Simulation summary

DFT-r2SCAN gives ordered AlP0.625Sb0.375 (Pm) (biaxially strained by +0.75% in the (010) plane) a lowest optical phonon frequency at Γ (imaginary shown as negative) of 50.63 1/cm. DFT-r2SCAN gives stannite SnZnCu2S4 a lowest optical phonon frequency at Γ (imaginary shown as negative) of 75.22 1/cm, an average κ_L at 300 K of 9.796 W/(m·K), a κ_lat ⊥ c at 300 K of 10.02 W/(m·K), a κ_ph ∥ c at 300 K of 9.346 W/(m·K) and a Tr(κ_L)/3 at 300 K with zero isotopic mass variance of 9.924 W/(m·K). Measurements on it find a thermal conductivity of 3 W/(m K) (300 K, measured total conductivity of a poor electrical conductor). Stillinger-Weber (force field) gives Cd4Hg2SSe5 (P3m1) an elastic stiffness constant C44 of 24.93 GPa, a Voigt-Reuss-Hill Poisson ratio ν_VRH of 0.282, an aggregate compressional wave velocity V_P of 3.760 km/s, a polycrystalline transverse sound velocity of 2.071 km/s and a Debye temperature (elastic) of 228.1 K. LDA (VWN) gives HgO (R3m) (in the CdO lattice) an average DOS within approximately ±0.2 eV of the Fermi level of 0.109 states/eV per atom. DFT-HSE06 gives VBiO5 (C2/c) (on the lattice of VSbO5) a computed VBM–CBM gap of 2.63 eV. evGW0@r²SCAN predicts that Zr3N4 (R-3m) has a computed VBM–CBM gap of 1.58 eV. As measured, Zr3N4 (phase not stated) has a band gap of 2.2 eV (approximate value). optB88-vdW gives HfV4W (F-43m) an average DOS within approximately ±0.2 eV of the Fermi level of 1.536 states/eV per atom. rSCAN gives GaAl2P2As (I-4m2) a formation energy of -0.64 eV per atom. DFT-r2SCAN predicts that Cu2RhTi (P4/nmm) has an atomic volume of 13.3 Å^3/atom. PBEsol+U gives ZnAgSbO4 (I-4) an atomic volume of 16.0 Å^3/atom. PET-OMat-S (machine-learned potential) predicts that GdKTe2 (R-3m) (under uniaxial strain of -0.8% in the [0001] direction) has a lowest optical phonon frequency at Γ (imaginary shown as negative) of 83.14 1/cm. DFT (LDA) predicts that TiZrN2O (C2/m) has a harmonic average of the effective mass of holes over crystal directions of 0.336 m_0. DFT-PBEsol gives CdYAuGa (F-43m) a lowest optical phonon frequency at Γ (imaginary shown as negative) of 92.95 1/cm. PET-OMat-S (machine-learned potential) predicts that ZnNiRuZr (Pmmm) has an incompressibility of 163 GPa. DFT-PBEsol predicts that AlGa2Zr (P4/mmm) has an elastic stiffness constant C33 of 174.3 GPa, an elastic stiffness constant C44 of 57.36 GPa, an isotropically averaged Drude plasma energy of 7.208 eV, an intraband plasma energy for polarisation parallel to the basal plane of 7.311 eV, an unscreened plasma frequency along c of 6.998 eV and a product of resistivity and electron mean free path, averaged over directions of 8.816 10⁻¹⁶ Ω m². DFT-HSE06 predicts that MgP2 (Pna21) (in the HgP2 lattice) has a computed VBM–CBM gap of 2.08 eV.